Calculated properties

[PET-OMAD-S (machine-learned potential)] Hf₃InN₄ (#221): bulk modulus K = 229 GPa
[HSEsol] IrBr₃, 2D slab: calculated electronic band gap = 3.19 eV
[LDA] TiMoSeTe₃, 2D slab, keeping the WMoSeTe₃ lattice: DOS within ~0.2 eV of EF = 0.757 states/eV per atom
[GGA-PBE] Na₃PS₂Se₂ (#42): frequency of the lowest Γ-point optical mode (negative values denote imaginary frequencies) = 64.15 cm-1, ε∞ (isotropic average) = 4.585
[GGA-PBE] RhSi (#14), ε_biax = -1.5% in the (100) plane, all other strains zero (remark: doubtful): DOS within ~0.2 eV of EF = 0.078 states/eV per atom, strain energy per atom = 9.790 meV/atom
[GGA-PBEsol] Co2AgAl3 (Cm), at 3 GPa: DOS within ~0.2 eV of EF = 0.531 states/eV per atom
[rigid-ion Morse (force field)] TiSiO₄ (#65): frequency of the lowest Γ-point optical mode (negative values denote imaginary frequencies) = 38.60 cm-1
[HSE] ordered SnS₀.₅SeTe₀.₅ (#156), keeping the Mo₂SSe₂Te lattice: calculated electronic band gap = 0.00 eV
[PBEsol+D3] ordered Ga₀.₇₅Al₀.₂₅P (#115): calculated electronic band gap = 1.47 eV
[GGA-PBEsol] TaAs (#109), ε_biax = +3% in the (110) plane, all other strains zero: strain energy per atom = 41.11 meV/atom, avg. in-plane stress (+ = tension) = 12.02 GPa
[TASK] ilmenite-type MnSnO₃: maximum site-projected spin moment = 4.551 μB
[PBE0@PBE] Al5C3N (P63/mmc), -2% uniaxial strain along [0001]: calculated electronic band gap = 3.08 eV [measured: unstrained Al5C3N (alloy, P63/mmc): band gap = 2.2 eV]